hexagonal cadmium sulphide was studied in PET-MAD-S 1.6 (machine-learned potential), where its volume equals 25.4 Å³ per atom. Experimentally, it has a volume of 25.12 Å³/atom (diffraction).

GeCSi10 [Cm] was studied in PET-OMAD-S (machine-learned potential), where its volume equals 18.4 Å³ per atom.

GeSn3Si2N8 [Pm] was studied in DFT-PBEsol, where its volume equals 13.7 Å³ per atom.

Ga2PSb [R3m] was studied in DFT (LDA), where its volume equals 23.6 Å³ per atom.

WMoN2 [P3m1] was studied in DFT-PBEsol, where its volume equals 11.5 Å³ per atom.

Li2MgAg4Zn [R-3m] was studied in DFT-PBE, where its volume equals 16.6 Å³ per atom.

Within DFT-PBEsol, KTl2Li3I3Br3 [Cm] is found to have a volume of 29.8 Å³ per atom.

Within PET-OMat-S (machine-learned potential), Li4SiCPN3 [Amm2] is found to have a volume of 16.7 Å³ per atom.

AlGa3P2As2 [R3m] was studied in PET-OMat-S (machine-learned potential), where its volume equals 22.3 Å³ per atom.

Within PET-OMAD-S+D3(BJ) (machine-learned potential), In2Ga2S3Te [Cm] is found to have a volume of 25.0 Å³ per atom.

Within PET-OMat-S (machine-learned potential), NaLiSb2Se4 [Cm] is found to have a volume of 26.2 Å³ per atom.

MgSnCTe [R3m] was studied in PET-OMat-S (machine-learned potential), where its volume equals 23.5 Å³ per atom.

Within DFT-PBE, TiGeSi [F222] is found to have a volume of 15.1 Å³ per atom.

iron diantimonide [Pnnm] was studied in DFT-PBE, where its volume equals 20.6 Å³ per atom. Measurements on FeSb2 (Pnnm) find a volume of 20.32 Å³/atom (diffraction).

Within MACE-MPA-0 (machine-learned potential), SrPd3Pt2 [Cmmm] is found to have a volume of 19.1 Å³ per atom.

face-centered cubic palladium was studied in DFT-PBE, where its volume equals 15.3 Å³ per atom. In the lab, it shows a volume of 14.71 Å³/atom (diffraction).